Task: estimate the r2SCAN+rVV10 result for K2PtTe2 (Immm).
Answer: calculated Eg (direct) 1.57 eV

Q: What does HSE06 give for Bi2Mg2Sr (P-3m1)?
A: The calculated Eg (direct) is 1.13 eV.

When GaHO2 (Pnma) is measured, the band gap is 4.9 eV (nanostructure, UV-vis absorption).
Q: What does HSE06 give for beta-GaHO2?
A: The calculated Eg (direct) is 5.21 eV.

Q: What does HSE06 give for Br2Cl4Si (C2)?
A: The calculated Eg (direct) is 2.02 eV.

Task: estimate the r2SCAN result for LiP (P21/c).
Answer: calculated Eg (direct) 1.35 eV

When CaN2Zn2 (P-3m1) is measured, the band gap is 1.92 eV (trigonal, isostructural to CaMg2N2, ceramic, 300 K, photoluminescence).
Q: What does r2SCAN give for CaN2Zn2 (P-3m1)?
A: The calculated Eg (direct) is 1.11 eV.

Q: What does HSE06 give for Au2Cl3Cs4Rb (Amm2)?
A: The calculated Eg (direct) is 1.79 eV.

Task: estimate the r2SCAN result for BaNbO6Ta (Pmc21).
Answer: calculated Eg (direct) 3.79 eV